{"compound": "(110)-oriented Mg2TaN3 surface", "space_group": "C2/c, No. 15", "system": "14.9 Å thin film", "method": "HLE17", "EA [eV]": 3.07}
{"compound": "Rb3HCl2", "space_group": "P-3m1", "system": "(11-20) surface, 9.0 Å film", "method": "r2SCAN", "EA [eV]": 0.61}
{"compound": "rock-salt GaTe", "space_group": "Fm-3m", "experimental value": "GaTe (C2/m): volume 29.94 Å³/atom (diffraction)", "method": "r2SCAN-L", "atomic volume [Å³/atom]": 25.4}
{"compound": "(001)-oriented Cs4RuO4 surface", "space_group": "I4/m, No. 87", "system": "11.8 Å thin film", "method": "HSE06", "remark": "not the ground state", "calculated band gap [eV]": 1.93}
{"compound": "CdZn2SeTe2", "space_group": "C222, No. 21", "system": "neutral point defect Va(Se), 24-atom host supercell, chemical potentials taken from the elemental phases", "method": "PET-OMat-S+D3(BJ) (machine-learned potential)", "defect formation energy [eV]": 3.40}
{"compound": "YbLu3O4Cl4", "space_group": "Pm", "method": "B3LYP", "remark": "doubtful: it includes the strain energy of another functional's geometry", "ΔH_mix relative to YbOCl (R-3m) and LuOCl (R-3m) [meV/atom]": 0.013}
{"compound": "CuCoS2", "space_group": "P21/m, No. 11", "method": "LDA", "remark": "doubtful: the gap is so narrow that the bands may be crossed or inverted", "calculated band gap [eV]": 0.10}
{"compound": "(101)-oriented Fe4Al3 surface", "space_group": "I4/mmm, No. 139", "system": "8.7 Å thin film", "method": "PBEsol", "work function [eV]": 4.25}
{"compound": "Sr2Cu2CoO2Se2", "space_group": "I4/mmm, No. 139", "method": "LDA+SOC", "magnetic moment [μ_B/atom]": 0.21}
{"compound": "Ni4ZnO8", "space_group": "R-3m, No. 166", "system": "point defect Cu(Ni) (site 1 of 2), 1 in every 8 substituted", "method": "PBEsol", "remark": "not the ground state; doubtful", "near-Fermi-level density of states (DOS, window half-width ≈ 0.4 eV) [states/eV per atom]": 0.519, "spin polarization around the Fermi energy [%]": 15.17, "total magnetization of the cell [Bohr magnetons]": 0.588, "largest on-site spin moment [Bohr magnetons]": 1.357}
{"compound": "LuFe2", "space_group": "P63/mmc, No. 194", "system": "neutral point defect Va(Lu), 36-atom supercell", "method": "PBEsol", "near-Fermi-level density of states (DOS, window half-width ≈ 0.4 eV) [states/eV per atom]": 1.133, "spin polarization around the Fermi energy [%]": -9.82, "total magnetization of the cell [Bohr magnetons]": 33.24, "largest on-site spin moment [Bohr magnetons]": 1.689}
{"compound": "YPtSi", "space_group": "Pnma, No. 62", "system": "neutral point defect Y(i), 24-atom host supercell, chemical potentials taken from the elemental phases", "method": "r2SCAN", "defect formation energy [eV]": 4.94}
{"compound": "Sr3ZrFe2O9", "space_group": "P-3m1, No. 164", "system": "neutral point defect Va(O) (next to 1 Fe and 1 Zr), 45-atom supercell", "method": "r2SCAN", "average nearest-neighbor outward relaxation at the defect site [Å]": 0.060, "maximum host-atom displacement [Å]": 0.518}
{"compound": "HfW2C2", "space_group": "R-3m, No. 166", "method": "r2SCAN", "length of lattice vector a [Å]": 3.092, "c [Å]": 22.35}
{"compound": "CrIr3", "space_group": "Pm-3m, No. 221", "system": "point defect Si(Cr), 1 in every 8 substituted", "method": "r2SCAN+rVV10", "near-Fermi-level density of states (DOS, window half-width ≈ 0.4 eV) [states/eV per atom]": 0.680, "spin polarization around the Fermi energy [%]": 31.83, "largest on-site spin moment [Bohr magnetons]": 2.462}
{"compound": "(10-11)-oriented FeCo4 surface", "space_group": "P-3m1, No. 164", "system": "8.5 Å thin film", "method": "PBEsol", "near-Fermi-level density of states (DOS, window half-width ≈ 0.2 eV) [states/eV per atom]": 1.028, "spin polarization around the Fermi energy [%]": -65.55, "largest on-site spin moment [Bohr magnetons]": 2.759}